In experiments on YSb (Fm-3m), the volume is 29.28 Å³/atom (diffraction).
Task: estimate the HSE06 hybrid DFT result for rock-salt YSb.
Answer: average volume per atom 30 Å³/atom

As measured, HfV2 (Fd-3m) has a volume of 16.80 Å³/atom (diffraction).
Task: estimate the revTPSS result for C15 HfV$_2$.
Answer: average volume per atom 16 Å³/atom

In experiments on Nb3Sn (Pm-3n), the volume is 18.33 Å³/atom (diffraction).
Q: What does r²SCAN+rVV10 give for A15 Nb$_3$Sn?
A: The average volume per atom is 18 Å³/atom.

In the lab, Ba3Gd2P4S16 (Pbcn) shows a volume of 24.87 Å³/atom (293 K, diffraction).
Q: What does HSEsol give for orthorhombic Ba$_3$Gd$_2$P$_4$S$_{16}$ (#60)?
A: The average volume per atom is 25 Å³/atom.

In experiments on NiSi (Pnma), the volume is 12.09 Å³/atom (diffraction).
Q: What does LAK give for MnP-type NiSi?
A: The average volume per atom is 12 Å³/atom.

When Mg2SiO4 (Pnma) is measured, the volume is 10.34 Å³/atom (diffraction).
Q: What does LAK give for forsterite (Mg$_2$SiO$_4$) (#62)?
A: The average volume per atom is 10 Å³/atom.

Q: What does vdW-DF3-opt2 give for Sr(OH)2 (Pnma)?
A: The average volume per atom is 11 Å³/atom.

Task: estimate the revPBE+D3 result for D022 NbAl$_3$.
Answer: average volume per atom 15 Å³/atom

Measurements on NdTe2 (P4/nmm) find a volume of 29.30 Å³/atom (diffraction).
Q: What does rVV10 give for tetragonal NdTe$_2$ (#129)?
A: The average volume per atom is 32 Å³/atom.

Experimentally, Cd4P2I3 (Pbca) has a volume of 28.83 Å³/atom (diffraction).
Q: What does vdW-DF2 give for orthorhombic Cd$_4$P$_2$I$_3$ (#61)?
A: The average volume per atom is 33 Å³/atom.

Measurements on Fe2As (P4/nmm) find a volume of 13.10 Å³/atom (diffraction).
Q: What does PBEsol, at 300 K with vibrations, on the crystal relaxed again in that give for tetragonal Fe$_2$As (#129)?
A: The average volume per atom is 12 Å³/atom.

As measured, CeSn3 (Pm-3m) has a volume of 26.14 Å³/atom (diffraction).
Q: What does MS2 give for cubic CeSn$_3$ (#221)?
A: The average volume per atom is 26 Å³/atom.

As measured, CuGaSe2 (I-42d) has a volume of 21.76 Å³/atom (293 K, diffraction).
Task: estimate the PBE+D3 result for chalcopyrite CuGaSe$_2$ (#122).
Answer: average volume per atom 22 Å³/atom

Measurements on Mg3Sb2 (P-3m1) find a volume of 26.18 Å³/atom (diffraction).
Q: What does rVV10 give for α-Mg$_3$Sb$_2$?
A: The average volume per atom is 27 Å³/atom.

Experiment gives Ni4B3 (Pnma) a volume of 8.36 Å³/atom (diffraction).
Task: estimate the BEEF-vdW result for orthorhombic Ni$_4$B$_3$ (#62).
Answer: average volume per atom 9 Å³/atom

Measurements on S (R-3) find a volume of 23.56 Å³/atom (183 K, diffraction).
Q: What does BLYP give for rhombohedral S (R-3) (remark: it relaxed far from the starting structure)?
A: The average volume per atom is 160 Å³/atom.

Task: estimate the PBE+D3 result for BiMnO3 (C2/c).
Answer: average volume per atom 12 Å³/atom

Q: What does OFR2 give for D023 HfAl$_3$?
A: The average volume per atom is 17 Å³/atom.

Task: estimate the LAK result for tetragonal ordered In$_{0.5}$Al$_{0.5}$P (#122).
Answer: average volume per atom 23 Å³/atom

When CuAlS2 (I-42d) is measured, the volume is 18.38 Å³/atom (diffraction).
Q: What does revPBE give for chalcopyrite CuAlS$_2$ (#122)?
A: The average volume per atom is 19 Å³/atom.

Experimentally, Sr2CuO2Cl2 (I4/mmm) has a volume of 17.63 Å³/atom (diffraction).
Q: What does r²SCAN+rVV10 give for tetragonal Sr$_2$CuO$_2$Cl$_2$ (#139)?
A: The average volume per atom is 17 Å³/atom.

In experiments on KBiSe2 (R-3m), the volume is 30.22 Å³/atom (298 K, diffraction).
Q: What does optB86b-vdW give for rhombohedral KBiSe$_2$ (#166)?
A: The average volume per atom is 30 Å³/atom.

In experiments on EuZnGeS4 (Fddd), the volume is 23.04 Å³/atom (296 K, diffraction).
Task: estimate the HSEsol result for orthorhombic EuZnGeS$_4$ (#70).
Answer: average volume per atom 22 Å³/atom

In the lab, PbTe (Fm-3m) shows a volume of 33.61 Å³/atom (298 K, diffraction).
Task: estimate the HSEsol result for rock-salt PbTe (Fm-3m).
Answer: average volume per atom 33 Å³/atom